Simulation summary

Compound, Space group, Case, Theory, Remark, Result, lab value
HfAs, Fm-3m, -, PET-OMat-S (machine-learned potential), -, shear modulus (Hill average) 50.05 GPa; Young's modulus (Hill average) 132.5 GPa; elastic constant C11 301.6 GPa; elastic constant C12 37.26 GPa; elastic constant C44 22.52 GPa; Poisson's ratio (Hill average) 0.324, -
ordered MgS0.5Se0.5, P-4m2, -, AM05, -, shear modulus (Hill average) 18.85 GPa; Young's modulus (Hill average) 50.47 GPa; elastic constant C11 82.19 GPa; elastic constant C12 29.35 GPa; elastic constant C13 44.89 GPa, -
Al4PN3, P-43m, -, GGA-PBE, -, shear modulus (Hill average) 84.00 GPa; Young's modulus (Hill average) 212.2 GPa; elastic constant C11 220.1 GPa; elastic constant C12 113.8 GPa; elastic constant C44 114.2 GPa; Poisson's ratio (Hill average) 0.263, -
Hg2ZnSTe2, P3m1, -, r2SCAN+D3(BJ), -, shear modulus (Hill average) 12.29 GPa; Young's modulus (Hill average) 33.94 GPa; elastic constant C11 59.94 GPa; elastic constant C12 39.29 GPa; elastic constant C13 35.79 GPa; elastic constant C33 90.77 GPa, -
In4Se3S, P3m1, -, PET-OMat-S+D3(BJ) (machine-learned potential), -, shear modulus (Hill average) 12.93 GPa; Young's modulus (Hill average) 33.44 GPa; elastic constant C11 60.04 GPa; elastic constant C12 20.18 GPa; elastic constant C13 12.70 GPa; elastic constant C33 38.81 GPa, -
CrMoS4, P-6m2, -, PBE+D3(BJ), -, shear modulus (Hill average) 43.39 GPa; Young's modulus (Hill average) 104.6 GPa; elastic constant C11 223.5 GPa; elastic constant C12 53.42 GPa; elastic constant C13 10.71 GPa, -
PtIrTa5Nb, Pmm2, -, PET-OMat-S (machine-learned potential), -, shear modulus (Hill average) 98.64 GPa; Young's modulus (Hill average) 256.8 GPa; Poisson's ratio (Hill average) 0.302; longitudinal speed of sound in a polycrystal 4.582 km/s; transverse speed of sound in a polycrystal 2.442 km/s; elastic Debye temperature 313.6 K, -
NbWMo2Ge8, Pmmm, -, MACE-MPA-0 (machine-learned potential), -, shear modulus (Hill average) 113.0 GPa; Young's modulus (Hill average) 270.0 GPa, -
ordered GaP0.25As0.5Sb0.25, Amm2, -, GGA-PBE, doubtful, shear modulus (Hill average) 37.50 GPa; Young's modulus (Hill average) 92.57 GPa; Poisson's ratio (Hill average) 0.234; Vickers hardness (empirical estimate) 5.663 GPa; longitudinal speed of sound in a polycrystal 4.686 km/s; transverse speed of sound in a polycrystal 2.761 km/s, -
rock-salt CrN, Fm-3m, -, MACE-MPA-0 (machine-learned potential), not the ground state, shear modulus (Hill average) 37.53 GPa; Young's modulus (Hill average) 103.7 GPa; elastic constant C11 319.8 GPa; elastic constant C12 58.02 GPa; elastic constant C44 10.39 GPa; Poisson's ratio (Hill average) 0.381, "Young's modulus = 400 GPa (298 K); CrN (Fm-3m): C11 = 540 GPa (film, X-ray diffraction strain analysis of a polycrystalline coating), Poisson's ratio = 0.22 (film)"
ordered SnSe0.25S0.25Te0.5, P2/m, -, MACE-MPA-0 (machine-learned potential), -, shear modulus (Hill average) 20.28 GPa; Young's modulus (Hill average) 52.62 GPa; Poisson's ratio (Hill average) 0.297; longitudinal speed of sound in a polycrystal 3.446 km/s; transverse speed of sound in a polycrystal 1.850 km/s; elastic Debye temperature 199.1 K, -
IrMoTi2Si4, Pm, -, PET-MAD-S 1.6 (machine-learned potential), -, shear modulus (Hill average) 64.11 GPa; Young's modulus (Hill average) 170.4 GPa, -
GaScCu2O4, P-3m1, -, r²SCAN, -, shear modulus (Hill average) 54.19 GPa; Young's modulus (Hill average) 145.9 GPa; elastic constant C11 227.3 GPa; elastic constant C12 84.98 GPa; elastic constant C13 107.4 GPa, -
WSe2, P63/mmc, cell parameters taken from WS2, rev-vdW-DF2, -, shear modulus (Hill average) 75.73 GPa; Young's modulus (Hill average) 186.5 GPa; elastic constant C11 284.9 GPa; elastic constant C12 65.24 GPa; elastic constant C13 51.20 GPa, WSe2 (P63/mmc): Young's modulus = 258.6 GPa (monolayer)
ordered ZnSe0.75Te0.25, Cm, -, PET-OMAD-S (machine-learned potential), -, shear modulus (Hill average) 26.11 GPa; Young's modulus (Hill average) 68.12 GPa, -
Co4Mn3, R-3m, -, PET-OMat-S (machine-learned potential), -, shear modulus (Hill average) 139.5 GPa; Young's modulus (Hill average) 334.7 GPa; elastic constant C11 398.4 GPa; elastic constant C12 92.59 GPa; elastic constant C13 50.13 GPa; elastic constant C33 489.2 GPa, -